1. LaLuAl2O6 (I-42m): GGA-PBE (remark: without LO-TO splitting) top zone-centre optical mode 738 1/cm
2. La2SiGeO7 (Cm): GGA-PBEsol (remark: without LO-TO splitting) top zone-centre optical mode 952 1/cm
3. antifluorite Na2Se (Fm-3m), (110) in-plane biaxial strain of -1%: GGA-PBEsol (remark: without LO-TO splitting) top zone-centre optical mode 185 1/cm
4. ordered PbSe0.5Te0.5 (P3m1): LDA (remark: without LO-TO splitting) top zone-centre optical mode 125 1/cm
5. Rb3BrI2 (P4/mmm): LDA (remark: without LO-TO splitting) top zone-centre optical mode 109 1/cm
6. CaCdO2 (P4/mmm), (001) in-plane biaxial strain of +2.4%: LDA (remark: without LO-TO splitting) top zone-centre optical mode 443 1/cm
7. ordered GaTe0.5Se0.5 (R3m), (0001) in-plane biaxial strain of -1.5%: PBE+D3(BJ) (remark: without LO-TO splitting) top zone-centre optical mode 299 1/cm
8. CsCl-type TiCo: SevenNet-0 (machine-learned potential) (remark: without LO-TO splitting) top zone-centre optical mode 147 1/cm
9. HfNbN2 (P-6m2), using the HfMoN2 cell parameters: SevenNet-0 (machine-learned potential) (remark: without LO-TO splitting) top zone-centre optical mode 699 1/cm
10. ordered Sn0.5GeSi1.5N4 (C2/m): GGA-PBEsol (remark: without LO-TO splitting) top zone-centre optical mode 860 1/cm
11. HfO2 (Pca2_1), (001) in-plane biaxial strain of +3%: GGA-PBEsol (remark: without LO-TO splitting) top zone-centre optical mode 700 1/cm [experiment: unstrained HfO2 (P21/c): highest zone-centre phonon = 773 cm⁻¹ (Raman scattering)]
12. Zn3InAlO6 (R3m), +2% uniaxial deformation along [0001]: PET-MAD-S 1.6 (machine-learned potential) (remark: without LO-TO splitting) top zone-centre optical mode 689 1/cm
13. Fe3CoB4 (Pm): PET-OMat-S (machine-learned potential) (remark: without LO-TO splitting) top zone-centre optical mode 745 1/cm
14. ordered HfW0.5Mo0.5O4 (Cmmm): PET-OMat-S (machine-learned potential) (remark: without LO-TO splitting) top zone-centre optical mode 782 1/cm
15. Al5NAs4 (R3m): GGA-PBEsol (remark: without LO-TO splitting) top zone-centre optical mode 678 1/cm
16. Li2NbOsN6 (R-3): MACE-MPA-0 (machine-learned potential) (remark: without LO-TO splitting) top zone-centre optical mode 814 1/cm
17. WSSe, sheet, both in-plane lattice constants changed by -2%: GGA-PBEsol (remark: without LO-TO splitting) top zone-centre optical mode 427 1/cm
18. InTeCl (P6_3mc): PBE+D3(BJ) (remark: without LO-TO splitting) top zone-centre optical mode 209 1/cm
19. ordered Cd0.5Hg0.5S (P-4m2), +1% uniaxial deformation along [110]: GGA-PBEsol (remark: without LO-TO splitting) top zone-centre optical mode 278 1/cm
20. spinel FeCo2S4: RPBE (remark: without LO-TO splitting) top zone-centre optical mode 414 1/cm
21. CaMg2Bi2 (P-3m1), (0001) in-plane biaxial strain of +1%: PBE+D3(BJ) (remark: without LO-TO splitting) top zone-centre optical mode 239 1/cm
22. h-BN (P63/mmc), -0.75% uniaxial strain along [0001]: rev-vdW-DF2 (remark: without LO-TO splitting) top zone-centre optical mode 1346 1/cm [experiment: unstrained BN (hexagonal, AA' stacking, P63/mmc): highest zone-centre phonon = 1367 cm⁻¹ (infrared spectroscopy)]
23. RuPd2Ni3Si3 (Amm2): PET-OMat-S (machine-learned potential) (remark: without LO-TO splitting) top zone-centre optical mode 392 1/cm
24. GeSi5 (P3m1), (0001) in-plane biaxial strain of +0.75%: GGA-PBEsol (remark: without LO-TO splitting) top zone-centre optical mode 491 1/cm